First-principles data

crystal	space group	theory	theoretical energy band gap [eV]	observed
wurtzite cadmium(II) telluride	P6$_{3}$mc	GW (G0W0 from PBE)	1.3	CdTe (P63mc): band gap = 1.47 eV (film, UV-Vis absorption)